formula  symmetry  system  observed  theory  calculated smallest direct gap [eV]
alpha-quartz SiO2  P3221, #154  (0001) in-plane biaxial strain of -2%  unstrained SiO2 (P42/mnm): optical gap = 8.75 eV (single crystal, 290 K, optical absorption threshold)  DFT-PBE  6.203